Calculated properties

Task: estimate the MACE-MPA-0 (machine-learned potential) result for Ir2MnGa in P4/mmm (remark: without LO-TO splitting).
Answer: maximum zone-center phonon frequency (no LO-TO splitting) 260 cm⁻¹

Task: estimate the PBEsol result for WMoIrCo in Pmmm (on the lattice of WMoIrPt) (remark: without LO-TO splitting).
Answer: maximum zone-center phonon frequency (no LO-TO splitting) 193 cm⁻¹

Task: estimate the PBEsol result for Mg2Zn3Al in R-3m (-1.6% biaxial strain in the (0001) plane) (remark: without LO-TO splitting).
Answer: maximum zone-center phonon frequency (no LO-TO splitting) 340 cm⁻¹

Q: What does PBEsol give for MnCo5Sb in P4/mmm (remark: without LO-TO splitting)?
A: The maximum zone-center phonon frequency (no LO-TO splitting) is 301 cm⁻¹.

Q: What does HSE06 give for InGa3P3As in R3m (-1.5% biaxial strain in the (0001) plane) (remark: without LO-TO splitting)?
A: The maximum zone-center phonon frequency (no LO-TO splitting) is 379 cm⁻¹.

Task: estimate the HSE06 result for BaPbNb2O6 in Fm-3m (at 7.5 GPa) (remark: without LO-TO splitting).
Answer: maximum zone-center phonon frequency (no LO-TO splitting) 763 cm⁻¹

Task: estimate the PBEsol result for Ta7Mo in Cmmm (remark: without LO-TO splitting).
Answer: maximum zone-center phonon frequency (no LO-TO splitting) 199 cm⁻¹

Task: estimate the r2SCAN+D3(BJ) result for tungsten dioxide in R3m (remark: without LO-TO splitting).
Answer: maximum zone-center phonon frequency (no LO-TO splitting) 739 cm⁻¹

Task: estimate the HSE06+D3(BJ) result for SnBr2I2 in C2/c (at 3 GPa) (remark: without LO-TO splitting).
Answer: maximum zone-center phonon frequency (no LO-TO splitting) 276 cm⁻¹

Task: estimate the MACE-MPA-0 (machine-learned potential) result for Mg2Hg3SeTe4 in R3m (remark: without LO-TO splitting).
Answer: maximum zone-center phonon frequency (no LO-TO splitting) 245 cm⁻¹

Q: What does r2SCAN give for GaBr2I in P6_3/mmc (-1.5% biaxial strain in the (11-20) plane, other dimensions held) (remark: without LO-TO splitting)?
A: The maximum zone-center phonon frequency (no LO-TO splitting) is 205 cm⁻¹.

Task: estimate the PBEsol result for TiVCu2Ge4 in P4mm (remark: without LO-TO splitting).
Answer: maximum zone-center phonon frequency (no LO-TO splitting) 281 cm⁻¹

Experiment gives unstrained Si (diamond cubic, Fd-3m) a highest zone-centre phonon of 520 cm⁻¹ (single crystal, micro-Raman).
Q: What does r2SCAN give for silicon-III (-1% biaxial strain in the (001) plane) (remark: without LO-TO splitting)?
A: The maximum zone-center phonon frequency (no LO-TO splitting) is 475 cm⁻¹.

Q: What does rVV10 give for VMoNbS6 in Cm (remark: without LO-TO splitting)?
A: The maximum zone-center phonon frequency (no LO-TO splitting) is 392 cm⁻¹.

Task: estimate the r2SCAN result for scandium niobate in C2/m (+1.6% biaxial strain in the (001) plane) (remark: without LO-TO splitting).
Answer: maximum zone-center phonon frequency (no LO-TO splitting) 859 cm⁻¹

Q: What does PET-OMat-S (machine-learned potential) give for HfPt2Si2 in I4/mmm (remark: without LO-TO splitting)?
A: The maximum zone-center phonon frequency (no LO-TO splitting) is 551 cm⁻¹.